Computed values

CrBaO4 in Pnma (on the r2SCAN structure) was studied in LC-ωPBE, where its calculated Eg (direct) equals 9.92 eV. When it is measured, the band gap is 2.63 eV (powder, UV-visible diffuse reflectance).
Within HSE06 with spin-orbit coupling, stannite-type SnCdCu2Se4 (on the r2SCAN structure) is found to have a calculated Eg (direct) of 0.54 eV. In experiments on it, the band gap is 0.96 eV.
TaAgO3 in R3c (on the r2SCAN structure) was studied in G₀W₀@r²SCAN, where its calculated Eg (direct) equals 3.77 eV.
Within BEEF-vdW, NbS2Cl2 in C2/m is found to have a calculated Eg (direct) of 1.53 eV.
Within r²SCAN0, Mg2GeSe4 in Pnma (on the r2SCAN structure) is found to have a calculated Eg (direct) of 3.46 eV. Measurements on it find a band gap of 2.02 eV (orthorhombic, single crystal).
GaCl3 in C2/m was studied in B3LYP (remark: it relaxed far from the starting structure), where its calculated Eg (direct) equals 6.39 eV.
Within LC-ωPBE, BiTeCl in P63mc (on the r2SCAN+rVV10 structure) is found to have a calculated Eg (direct) of 5.91 eV. Experiment gives BiTeCl (P63mc) a band gap of 0.7 eV (polar hexagonal layered, optical spectroscopy).
Cs2Hg3S4 in Ibam was studied in HSE06+D3, where its calculated Eg (direct) equals 2.91 eV. Experimentally, it has a band gap of 2.8 eV.
Within HSE06+D3, Y3Sc2Al3O12 in Ia-3d is found to have a calculated Eg (direct) of 6.23 eV. In the lab, it shows a band gap of 6.0 eV (garnet, 298 K).
Within CAM-B3LYP, BaAl4Se7 in Pc (on the r2SCAN+rVV10 structure) is found to have a calculated Eg (direct) of 6.21 eV.
monoclinic HfO2 in P2_1/c was studied in r²SCAN, where its calculated Eg (direct) equals 4.67 eV. As measured, it has a smallest direct gap of 5.61 eV (monoclinic, powder, 300 K, diffuse reflectance).
cotunnite-type SnCl2 in Pnma (on the r2SCAN+rVV10 structure) was studied in B3LYP (remark: it relaxed far from the starting structure), where its calculated Eg (direct) equals 4.63 eV. When SnCl2 (Pnma) is measured, the band gap is 3.9 eV (300 K, diffuse reflectance).
Within G₀W₀@r²SCAN, plus r²SCAN's shift by spin-orbit coupling, Ruddlesden-Popper ZrBa2S4 (on the r2SCAN+rVV10 structure) is found to have a calculated Eg (direct) of 1.92 eV.
Within an optimally tuned hybrid with spin-orbit coupling, Cu4KAsS4 in P2_1 (on the r2SCAN structure) is found to have a calculated Eg (direct) of 2.52 eV.
brucite MgO2H2 was studied in r²SCAN, where its calculated Eg (direct) equals 5.20 eV.
CuLaOS in P4/nmm (on the r2SCAN structure) was studied in LC-ωPBE, where its calculated Eg (direct) equals 7.71 eV. Experiment gives it a band gap of 3.1 eV (ZrCuSiAs type, direct).
Within r²SCAN+D4, CuSiO3·H2O in R-3 is found to have a calculated Eg (direct) of 1.85 eV. Experimentally, it has a band gap of 3.8 eV (rhombohedral dioptase, hexahydrate, powder, 300 K, UV-VIS reflectance).
cotunnite (PbCl2) in Pnma (on the r2SCAN+rVV10 structure) was studied in G₀W₀@HSE06, where its calculated Eg (direct) equals 5.95 eV. When it is measured, the band gap is 4.86 eV (orthorhombic, 5 K, from n=1 and n=2 excitons, assumed hydrogenic, exciton series).
zincblende ZnTe was studied in revPBE+D3, where its calculated Eg (direct) equals 1.46 eV. In the lab, it shows a band gap of 2.3 eV (bulk).
Within PBE0, Mg2EuSb2 in P-3m1 is found to have a calculated Eg (direct) of 2.51 eV.
Within r²SCANh, ZnTa2O6 in P42/mnm is found to have a calculated Eg (direct) of 4.31 eV. In the lab, ZnTa2O6 (Pbcn) shows a band gap of 4.36 eV.
Within HSE06, rocksalt KI (on the r2SCAN+rVV10 structure) is found to have a calculated Eg (direct) of 5.03 eV. Measurements on it find a band gap of 6.2 eV (B1 (NaCl-type)).
Ta2Sn2O7 in Fd-3m was studied in r²SCAN, where its calculated Eg (direct) equals 1.79 eV.
Within G₀W₀@r²SCAN, CsTa3O12Se2 in P-3m1 (on the r2SCAN structure) is found to have a calculated Eg (direct) of 4.73 eV.
Within PBE0, chalcopyrite ZnSiAs2 in I-42d is found to have a calculated Eg (direct) of 2.42 eV. In experiments on it, the smallest direct gap is 2.13 eV (300 K, A transition, electroreflectance).
HgBa2S5 in Pnma (on the r2SCAN+rVV10 structure) was studied in CAM-B3LYP, where its calculated Eg (direct) equals 5.57 eV.
GdFeO3-type TiYO3 was studied in HSE06, where its calculated Eg (direct) equals 2.18 eV. In the lab, it shows a band gap of 1.0 eV (perovskite, Mott insulator).
Na2Zn3Se4O12 in C2/c (on the r2SCAN structure) was studied in PBEsol-1/2, where its calculated Eg (direct) equals 5.07 eV.
CuAs2O4 in P4_2/mbc was studied in HSE06, where its calculated Eg (direct) equals 3.62 eV.
CdCl2-type NiI2 in R-3m was studied in r²SCANh, where its calculated Eg (direct) equals 2.38 eV. Experimentally, NiI2 (P-3m1) has a band gap of 1.76 eV (film, 2 layers, 2 K, scanning tunnelling spectroscopy).
Cs2PdSe8 in I41/acd was studied in revTPSS, where its calculated Eg (direct) equals 1.37 eV.
Within PBEsol, tetragonal InTlSe2 in I4/mcm is found to have a calculated Eg (direct) of 0.39 eV. Experiment gives it a smallest direct gap of 1.36 eV (TlSe type, single crystal, forbidden direct transition fit, optical absorption).